Simulation summary

| Formula | Symmetry | Case | measured | Functional | Calculated band gap [eV] |
|---|---|---|---|---|---|
| LGSe | #122 | keeping the LiAlSe2 lattice | unstrained LiGaSe2 (I-42d): band gap 3.3 eV (powder, diffuse reflectance) | HSE06 | 3.23 |